Computed values

Experiment gives SiC (R3m) a volume of 10.35 Å³/atom (diffraction). Calculations on SiC in P42/mnm with SevenNet-l3i5 (machine-learned potential) yield a mean atomic volume of 11.0 Å³ per atom. Calculations on trigonal VNb5CN5 in P3m1 with PET-OMat-S (machine-learned potential) yield a mean atomic volume of 10.8 Å³ per atom.